Simulation summary

Co4NbTi in Pmma, orthorhombic; PET-OMat-S (machine-learned potential); E_f: -0.23 eV atom⁻¹
Ni3ZnB in Pm-3m; rSCAN (remark: doubtful: it includes the strain energy of another functional's geometry); E_f: -0.13 eV atom⁻¹
Hg6S2Se3Te in P2, monoclinic; PET-OMat-S (machine-learned potential); E_f: -0.11 eV atom⁻¹
HfNbSi4 in F222, orthorhombic; DFT-LDA (remark: doubtful: it includes the strain energy of another functional's geometry); E_f: -0.63 eV atom⁻¹
ordered Si0.5Ge0.5 in P3m1, trigonal; SevenNet-0 (machine-learned potential); E_f: -0.01 eV atom⁻¹
hexagonal B2Ti; rev-vdW-DF2; E_f: -1.09 eV atom⁻¹ [observed: formation enthalpy -324.1 kJ/mol, or -1.12 eV/atom (hexagonal)]
Co4Ir2NbW in Amm2, orthorhombic; PET-OMat-S (machine-learned potential); E_f: -0.25 eV atom⁻¹
AsCuF3Li4 in P6/mmm, hexagonal; PET-MAD-S 1.6 (machine-learned potential); E_f: -1.81 eV atom⁻¹
GaIn2PbSr2 in P3m1, trigonal; optB88-vdW (remark: doubtful: it includes the strain energy of another functional's geometry); E_f: -0.45 eV atom⁻¹
Ag3CuSn2 in Immm, orthorhombic; GGA-PBE; E_f: 0.09 eV atom⁻¹
ReW3 in P2/m, monoclinic; PET-MAD-S 1.6 (machine-learned potential); E_f: 0.03 eV atom⁻¹
ReW4 in R-3m, rhombohedral; PET-OMat-S (machine-learned potential); E_f: 0.03 eV atom⁻¹
AuGeLu in P6_3mc, hexagonal; MACE-MPA-0 (machine-learned potential); E_f: -0.79 eV atom⁻¹
SnReS4 in Imma; GGA-PBE; E_f: -0.31 eV atom⁻¹
S8SnTa in P422, tetragonal; GGA-PBEsol (remark: doubtful: it includes the strain energy of another functional's geometry); E_f: -0.36 eV atom⁻¹
HfZr2Ti3N6 in Cm; WC (remark: doubtful: it includes the strain energy of another functional's geometry); E_f: -1.89 eV atom⁻¹
Au3Sn in Pm-3m, cubic; r2SCAN meta-GGA; E_f: 0.02 eV atom⁻¹
B5In3N8 in Imm2, orthorhombic; PET-OMat-S (machine-learned potential) (remark: doubtful: it includes the strain energy of another functional's geometry); E_f: 0.08 eV atom⁻¹
ordered AuGaS0.25Se1.75 in P3m1, trigonal; r2SCAN+D4 (remark: doubtful: it includes the strain energy of another functional's geometry); E_f: -0.16 eV atom⁻¹
ScInAlN3 in P3m1; GGA-PBE (remark: doubtful: it includes the strain energy of another functional's geometry); E_f: -0.79 eV atom⁻¹
Pd4Al3Pb in R3; r2SCAN meta-GGA; E_f: -0.65 eV atom⁻¹
CaO6PbTiZr in F-43m, cubic; r2SCAN meta-GGA; E_f: -3.04 eV atom⁻¹
rock-salt TiN in Fm-3m; GGA-PBE; E_f: -1.75 eV atom⁻¹ [observed: formation enthalpy -336.2 kJ/mol (B1, 298 K)]
F4NaY in R-3m, rhombohedral; GGA-PBE (remark: doubtful: it includes the strain energy of another functional's geometry); E_f: -3.65 eV atom⁻¹ [observed: F4NaY (alloy, P-6): formation enthalpy -2311 kJ/mol (298 K, oxide melt solution calorimetry)]